compound	space group	system	method	remark	calculated electronic band gap [eV]	observed
Ti6TaAl5	P2/m	-	r²SCAN	-	0.00	-
GaZnCo₂Pt₂Hf₂	P4̄m2	pressurized to 1.5 GPa	PBEsol+DMFT	-	0.00	-
AuAg₂K₃As₂	C2/m	biaxial ε∥ = +1.2%, (001) plane	SCAN+rVV10	-	1.17	-
SiCl₃	R3̄	+0.75% shear, axes [11̄00] and [112̄0]	TASK	-	6.51	-
AgCuC₈N₆	Cm	-	r2SCAN0	-	5.07	-
Co₂CsSe₂	I4/mmm	-	PBEsol+DMFT	-	0.00	-
AgTiHf	I4mm	-	vdW-DF	-	0.00	-
InSb	Cmcm	-	WC	-	0.00	InSb (ZnS type, F-43m): band gap 0.17 eV (298 K)
Zr₃SSe₅	Cm	-	MGGAC	-	0.98	-
AgCd2GaS4	Pmn21	-2.4% uniaxial strain along [001]	r²SCAN	-	1.64	unstrained AgCd2GaS4 (Pmn21): band gap 2.15 eV (300 K)
GaCrV₂O₆	R3	-	mBEEF	-	0.00	-
ordered Li₃As₀.₅Sb₀.₅	P6̄m2	-	HSE	-	0.90	-
CuAuHf₄C₂	P6̄m2	-	WC	-	0.00	-
Sn₃TiS₇Se	R3m	-1% [0001] uniaxial strain	GW (G0W0 from HSE06)	-	1.51	-
KNaLiAg3P2	R3m	on the lattice of KNaLiAu3P2	SOGGA11-X	-	2.51	-
CoZnRbH₆	P312	-	PBEsol+DMFT	-	1.80	-
TiCo4Pt	F-43m	-	GGA-PBEsol	-	0.00	-
BiBa₂Br	R3̄m	constrained to the Ba₂BiI lattice	evGW0@r2SCAN	-	1.88	-
In2Ga2B4AsP7	P1	P1 order with 26% unlike pairs	HSE	doubtful: a label or description may not fit the structure that was computed	0.98	-
lutetium monotelluride	P6̄m2	constrained to the HfTe lattice	PBEsol+SOC	-	0.00	-
Mn6CO2	P-31m	at 10 GPa	HSE	-	0.00	-
BiNb₂S₆	C2/m	-	PBEsol+DMFT	-	0.00	-
WMg₃N₄	C2/m	-	RS-DDH	-	3.32	-
ZnPbTe₂	R3m	biaxial ε∥ = +1%, (0001) plane	DD-r2SCANH	-	1.26	-
In₅CuNi₂	Imm2	pressurized to 4 GPa	HSE	-	0.00	-
C16H14IN3S2	P1	at 6 GPa	HSE06+D3(BJ)	-	3.16	-
AgAu	P4/nmm	-	GGA-PBEsol	-	0.00	-
niobium	Im3̄m	-3% [001] uniaxial strain	HSE	-	0.00	unstrained Nb (Im-3m): band gap 0 eV (a metal, no gap)
Li₂SiS₃	Cmc2₁	-	PBEsol+D3(BJ)	-	2.97	-
Ru₉Hf₂Sc	R3̄m	-	OFR2	-	0.00	-
AgZrSc₄	P4/mmm	biaxial ε∥ = +1.6%, (001) plane	mBEEF	-	0.00	-
C₁₀H₁₄MgN₄O₈	P1̄	biaxial ε∥ = +1.5%, (001) plane	HSE06+D3	-	4.83	-